Calculated properties

crystal & symmetry & case & lab value & theory & remark & result \\
\hline
rhombohedral barium titanate & #160 & -0.8% uniaxial deformation along [0001] & unstrained BaTiO3 (P4mm): band gap 3.25 eV & r2SCANh & - & theoretical band gap 3.45 eV \\
Al3P2As & P3m1 & -0.75% uniaxial strain along [0001] & - & LDA & - & energy relative to the unstrained cell 0.540 meV/atom; uniaxial stress, positive in tension -1.110 GPa \\
InGa$_{3}$N$_{2}$As$_{2}$ & #6 & +0.5% uniaxial deformation along [010] & - & PBEsol & - & density of states within about 0.2 eV of the Fermi level 0.127 states/eV per atom \\
Fe$_{2}$CoNi & #47 & - & - & SevenNet-0 (machine-learned potential) & - & volume 11.4 Å³ per atom \\
Ta$_{4}$Ru$_{2}$C$_{3}$N$_{3}$ & #189 & - & - & SevenNet-l3i5 (machine-learned potential) & without LO-TO splitting & highest zone-center phonon 715 cm⁻¹ \\
LaBi$_{2}$FeO$_{6}$ & #146 & - & - & HSE06 & - & magnetic moment 0.50 μB per atom \\
ZrTaF$_{6}$ & #225 & - & - & PBE & - & density 4.394 g/cm³; mean distance to the nearest neighbour 2.069 Å; lattice constant a 8.358 Å; mean distance from the Ta site to its 6 nearest neighbours 2.062 Å \\
Fe$_{3}$GaO$_{6}$ & #146 & under biaxial strain of +1% in the (0001) plane & - & mBJ & - & theoretical band gap 2.21 eV \\
Al3As2Sb & Cm & - & - & GLLB-SC & doubtful & electron effective mass 0.34 electron masses \\
Ge$_{5}$Si$_{3}$ & #156 & under biaxial strain of +2.4% in the (0001) plane & - & r²SCAN & - & lattice constant a 4.030 Å; lattice constant c 25.68 Å; density 4.113 g/cm³; mean distance to the nearest neighbour 2.421 Å; shortest distance from Si to its first shell of neighbours 2.357 Å; longest distance from Si to its first shell of neighbours 2.449 Å \\
Pb$_{2}$ZrHfO$_{6}$ & #25 & - & - & PBEsol & - & electron effective mass 0.32 electron masses \\
monoclinic hafnium oxide & - & shear strain of +3.6% between the [001] and [010] directions & - & optB88-vdW & doubtful & hole mass (harmonic mean over directions) 2.272 m_e \\
BaSnZr2O6 & Pmm2 & +1% biaxial strain in the (001) plane, other dimensions held & - & PET-MAD-S 1.6 (machine-learned potential) & - & energy relative to the unstrained cell 2.903 meV/atom; mean in-plane stress, positive in tension 3.108 GPa \\
bcc tantalum & - & - & - & PBE & - & density of states within about 0.2 eV of the Fermi level 1.305 states/eV per atom; mean Fermi velocity 6.113 10⁵ m/s \\
SnGeTe$_{2}$ & #166 & under biaxial strain of +1.2% in the (0001) plane & - & PBE0 & - & theoretical band gap 0.99 eV \\
niobium phosphide (NbP) & #187 & - & - & PBE & - & volume 16.0 Å³ per atom \\
monoclinic H$_{2}$CdO$_{2}$ & - & - & H2CdO2 (P-3m1): bulk modulus 37.6 GPa (powder, 300 K, X-ray diffraction in a diamond anvil cell) & PBE+D3(BJ) & - & bulk modulus 64 GPa \\
HfTaNbSi$_{6}$ & #3 & - & - & PBEsol & - & density 7.723 g/cm³; mean distance to the nearest neighbour 2.590 Å; lattice constant a 4.806 Å; lattice constant b 6.649 Å; lattice constant c 4.809 Å; β of the conventional cell 119.7 ° \\
gallium(II) sulfide (GaS) & - & isolated sheet, -0.8% in-plane uniaxial strain perpendicular to the shortest lattice vector & - & PBE & - & ionization energy 6.24 eV \\
WMoSe$_{4}$ & - & isolated sheet & - & PBEsol & - & ionization energy 5.04 eV \\
silicon carbide (SiC) & #187 & - & SiC (phase not stated): formation enthalpy -65.3 kJ/mol (298 K, marked uncertain) & PBE & doubtful: it includes the strain energy of another functional's geometry & formation energy 1.04 eV per atom \\
iron (Fe) & #139 & shear strain of +3.38% between the [110] and [001] directions & - & SevenNet-0 (machine-learned potential) & doubtful & energy relative to the unstrained cell 5.280 meV/atom; shear stress 4.611 GPa \\
SrCo9Sn2 & P4/mbm & - & - & PBE & - & largest spin moment on one atom 1.540 μB \\
Mg$_{3}$Ag$_{13}$ & #99 & under biaxial strain of -2% in the (001) plane & - & PBEsol & - & volume 16.6 Å³ per atom \\